DFT results

Calculations on CdAl₂S₂O₂ [Imma] with PBE0@PBE yield a computed E_gap of 2.81 eV.

Calculations on the (100) face of SrNi₂Ge₂ [I4/mmm] (4.2 Å film) with PBEsol yield a computed E_gap of 0.00 eV. In the lab, bulk SrNi2Ge2 (ThCr2Si2 type, I4/mmm) shows a band gap of 0 eV (a metal, no gap).

With PBEsol, we obtain for the (001) face of FeB-type YNi (10.8 Å film) a computed E_gap of 0.00 eV.

Calculations on the (100) face of TiMo [Cmmm] (11.1 Å film) with LDA yield a computed E_gap of 0.00 eV.

With HSE06@PBE, we obtain for Mg₁₀ZnCdO₁₂ [P1̄] a computed E_gap of 4.68 eV.

Calculations on Ti₂MoReS₈ [Pmm2] with revPBE yield a computed E_gap of 0.00 eV.

Calculations on Li2ClI [R-3m] with HSE06 yield a computed E_gap of 4.41 eV.

Calculations on the (110) surface of zinc-blende BeS [F-43m] (10.3 Å film) with SCAN yield a computed E_gap of 3.44 eV. In experiments on bulk BeS (F-43m), the band gap is 5.5 eV.

With LDA, we obtain for the (100) surface of Ti5VN6 [C2/m] (6.3 Å film) a computed E_gap of 0.00 eV.

Calculations on the (100) face of tetragonal hafnium oxide (3.6 Å film) with HSE06@PBE yield a computed E_gap of 5.62 eV. In the lab, bulk HfO2 (phase not stated) shows a band gap of 5.6 eV.

Calculations on a two-dimensional structure of ordered MoS₁.₅Te₀.₅ [P2₁/m] (2 layers) with LDA (VWN) yield a computed E_gap of 1.05 eV.

Calculations on the (100) face of ordered GaP₀.₅As₀.₅ [Pmn2₁] (3.9 Å film) with HSE06@PBE yield a computed E_gap of 2.38 eV. Experimentally, bulk GaP0.5As0.5 (alloy, F-43m) has a band gap of 2.0 eV (300 K).

Calculations on ordered AlP₀.₅Sb₀.₅ [P3m1] with LDA yield a computed E_gap of 0.22 eV.

Calculations on a (110)-oriented slab of magnesium silicon nitride (MgSiN₂) (about 10 Å thick (on the ordered crystal's own axes), with Hg for the outermost Mg) with HSE06@PBE yield a computed E_gap of 3.36 eV.

Calculations on NaCl-type tin selenide with PBE yield a computed E_gap of 0.00 eV. In experiments on SnSe (orthorhombic GeS type, Pnma), the band gap is 0.9 eV.

With HSE06@PBE, we obtain for Ga₂AlNP₂ [Imm2] a computed E_gap of 1.16 eV.

With r²SCAN, we obtain for Pd₆ZnAl [P4/mmm] a computed E_gap of 0.00 eV.

Calculations on a (001)-oriented slab of strontium sulfide (SrS) (about 9 Å thick, with Ca for the outermost Sr) with LDA yield a computed E_gap of 2.32 eV.

Calculations on C40 chromium disilicide [P6₂22] with HSE06 yield a computed E_gap of 1.23 eV. Experimentally, CrSi2 (P6222) has a band gap of 0.35 eV.

With WC, we obtain for the (112̄0) face of MgPtO₂ [R3̄m] (4.5 Å film) a computed E_gap of 0.00 eV.

With PBE, we obtain for the (001) surface of β-MnO2 [P42/mnm] (4.3 Å film) (remark: not the ground state) a computed E_gap of 0.00 eV. Measurements on bulk MnO2 (β, P42/mnm) find a band gap of 0.26 eV.

With PBE, we obtain for the (100) face of Ni₃Sn [Pmmn] (10.5 Å film) a computed E_gap of 0.00 eV. Measurements on bulk Ni3Sn (P63/mmc) find a band gap of 0 eV (metallic, no gap).

Calculations on the (001) face of rock-salt hafnium nitride (15.9 Å film) with r²SCAN yield a computed E_gap of 0.00 eV. In experiments on bulk HfN (Fm-3m), the band gap is 0 eV (a metal, no gap).

Calculations on the (010) surface of TiSi [Cmmm] (8.3 Å film) with r²SCAN yield a computed E_gap of 0.00 eV. Experiment gives bulk TiSi (Pnma) a band gap of 0 eV (metallic, no gap).